Simulation summary

Within MACE-MPA-0 (machine-learned potential), perovskite-type RbNbO3 (#38) is found to have a volume of 14.6 Å^3/atom. Experimentally, RbNbO3 (Amm2) has a volume of 13.63 Å³/atom (300 K, diffraction). Sr3VO4 (Pm-3m) was studied in HSE06, where its computed bandgap energy equals 3.91 eV. ordered Zr0.25Ti0.75O2 (#71) (under biaxial strain of +1% in the (001) plane) was studied in r2SCAN, where its computed bandgap energy equals 2.30 eV. FeCo2NiB2 (Cm) (-1% biaxial strain in the (010) plane) was studied in PBEsol, where its unit cell dimension a equals 6.859 angstrom, its unit-cell edge length b equals 4.219 angstrom, its cell parameter along the c axis equals 4.888 angstrom, its mass density equals 8.364 g/cm³, its average nearest-neighbor distance equals 2.092 angstrom and its smallest first-neighbour distance of boron equals 2.082 angstrom. MgRuAs2 (#160) was studied in LDA, where its ΔEf equals 0.19 eV atom⁻¹. Within PBEsol, Sr2ZrRuO6 (#87) (under biaxial strain of +3% in the (001) plane) is found to have a density of states within about 0.2 eV of the Fermi energy of 0.271 states/eV per atom, a spin polarisation in the vicinity of the Fermi level of -93.89 %, a maximum local spin moment of 1.048 μ_B, a strain energy per atom of 22.39 meV/atom and an average in-plane stress (tensile positive) of 9.077 GPa. Within PET-MAD-S 1.6 (machine-learned potential), ordered Sb2SeS0.5Te1.5 (#8) (under biaxial strain of +1.5% in the (010) plane) (remark: doubtful: it relaxed to a cell whose proportions differ from the given one's by over 8%) is found to have a strain energy per atom of 1.318 meV/atom and an average in-plane stress (tensile positive) of 0.413 GPa. Within WC, LiTlSnSb2 (#115) is found to have a volume of 34.1 Å^3/atom. GeSiN2O (#1) (ordered, space group P1, 52% unlike pairs) was studied in LDA, where its E − E(Cm ordering) equals 1.463 meV/atom. Within GFN1-xTB (tight binding), ordered W0.5Mo0.5S1.75Se0.25 (#8) (remark: doubtful) is found to have a conduction-band effective mass of 1.00 m_e. Pb5S4Te (I4/m) was studied in LDA, where its ΔEf equals -0.53 eV atom⁻¹. ordered Sn0.1Si0.4Ge0.5 (#82) (-1% [001] uniaxial strain) was studied in AM05, where its conduction-band effective mass equals 0.27 m_e.